{"compound": "Ge2Si", "space_group": "P3m1, no. 156", "system": "neutral vacant Ge site (Va_Ge) (site 8 of 8), supercell size: 36 atoms, chemical potential limit: Si-rich", "method": "MACE-MPA-0 (machine-learned potential)", "formation energy [eV]": 1.9}
{"compound": "YAuGe", "space_group": "P63mc", "system": "(11-20) surface, 6.6 Å film", "method": "DFT (PBEsol)", "remark": "doubtful", "density of states within about 0.2 eV of the Fermi level [states/eV per atom]": 0.673}
{"compound": "PtCu", "space_group": "R-3m", "system": "(10-11) surface, 6.9 Å film", "method": "DFT-LDA", "theoretical band gap [eV]": 0.0}
{"compound": "ReTiSi", "system": "(10-10)-cut slab, ≈8-Å-thick layer, indices in the ordered crystal's lattice basis", "method": "DFT (PBEsol)", "density of states within about 0.2 eV of the Fermi level [states/eV per atom]": 0.769}
{"compound": "InGaBP3", "space_group": "P3m1", "method": "DFT (PBEsol)", "lattice constant a [Å]": 3.726, "lattice constant c [Å]": 9.369, "density [g/cm³]": 4.250, "mean distance to the nearest neighbour [Å]": 2.196, "shortest distance between two atoms [Å]": 1.939}
{"compound": "Cu3AsS4", "space_group": "Pmn21", "system": "Se substituting for S (site 2 of 3), 1 in 16", "method": "DFT (PBEsol)", "theoretical widest gap near the Fermi level [eV]": 0.988, "theoretical gap between filled and empty levels [eV]": 0.000, "measured": "undoped Cu3AsS4 (Pmn21): band gap = 1.24 eV"}
{"compound": "GaInPSb", "space_group": "R3m, no. 160", "system": "Pb atom occupying an In lattice site (Pb_In), 1 in every 7 substituted", "method": "DFT (PBE)", "density of states within about 0.4 eV of the Fermi level [states/eV per atom]": 0.184}
{"compound": "ordered Ta0.5Nb0.5C", "space_group": "R-3m, no. 166", "system": "(10-10) facet, t_film = 5.5 Å", "method": "vdW-DF-cx", "work function [eV]": 4.0}